Crystal & Symmetry & experiment & Functional & Cell volume per atom [Å^3/atom] \\
\hline
rubidium iodide (RbI) & P6_3/mmc & RbI (Fm-3m): volume = 49.21 Å³/atom (diffraction) & r²SCAN+rVV10 & 48.7 \\
AgBSe4Tl2 & Cm & - & r²SCAN+rVV10 & 27.5 \\
Al2BFeO6 & Pmn2_1 & - & r²SCAN+U & 8.8 \\
B2BaCRh2 & I4/mmm & - & DFT-r2SCAN & 13.7 \\
AlN4NbSr2 & P4mm & - & DFT-r2SCAN & 14.7 \\
Cs2NaSbBr6 & Fm-3m & - & r²SCAN+rVV10 & 35.5 \\
manganese(II) bromide (MnBr2) & R3m & - & r²SCAN+U & 28.4 \\
BCCr3 & Cmcm & - & DFT-r2SCAN & 9.3 \\
Al2B2BaO7 & C2 & - & DFT-r2SCAN & 15.8 \\
BiIO2Sr & C2/m & BiIO2Sr (Cmcm): volume = 22.80 Å³/atom (diffraction) & r²SCAN+rVV10 & 22.7 \\
F5FeLiNi & C2/c & - & r²SCAN+U & 12.9 \\
CoCrO3 & R3c & - & DFT-r2SCAN & 9.1 \\
AlPt2Zr & P6_3/mmc & - & DFT-PBE & 17.4 \\
CsGdSe2 & R-3m & - & DFT-PBE & 33.8 \\
Al4ErMo2 & I4/mmm & - & DFT-r2SCAN & 17.0 \\
Th2SnO2 & I4/mmm & - & DFT-PBE & 20.9 \\